Computed values

Crystal  Space group  System  experiment  Functional  Remark  Result
rubidium gold sulfide (RbAuS2)  Pmmm  -  -  PBEsol  -  E_f -0.58 eV atom⁻¹
rubidium gold carbide (RbAuC2)  P42/mmc  -  -  TPSS  -  E_f 0.12 eV atom⁻¹
In5Cu  P-3m1  -  -  PBEsol  -  V/N 23.0 Å3/atom
tetragonal SrHfO3  I4/mcm  +0.75% biaxial strain in the (110) plane  unstrained SrHfO3 (orthorhombic perovskite, Pnma): static permittivity 26.2 (300 K, parallel-plate capacitance)  r2SCAN  -  low-frequency dielectric constant 36.0
Al4P3Sb  R3m  -  -  optB88-vdW  -  calculated band gap 0.24 eV
Mn-Fe-Al-In compound Mn2Fe4Al3In3  I4/mmm  -  -  TM  -  net magnetic moment μ 1.00 Bohr magnetons per atom
ZrPtSSe3  P3m1  -  -  HSE06+D3(BJ)  -  V/N 21.3 Å3/atom
barium gallium aluminum telluride (BaGaAlTe4)  P4/nbm  -  -  r2SCAN  without LO-TO splitting  highest phonon wavenumber at q = 0 (without LO–TO splitting) 329 cm-1
indium gallium phosphide (InGa4P5)  R3m  ε = +2% along [0001], all other strain components zero  -  MACE-MPA-0 (machine-learned potential)  -  strain energy per atom 3.881 meV per atom; uniaxial stress (+ tensile, − compressive) 2.779 GPa
gallium aluminum phosphide (GaAl4P5)  I-4m2  -  -  r2SCAN  doubtful  CBM effective mass 0.33 m0
Ti2ZnN MAX phase  -  -2.4% uniaxial strain parallel to [1-100]  -  PBEsol  -  V/N 12.6 Å3/atom
Ag4Br3I  I-42m  -  -  r2SCAN+D3(BJ)-ATM  -  hole effective mass (harmonic mean over directions) 0.600 m0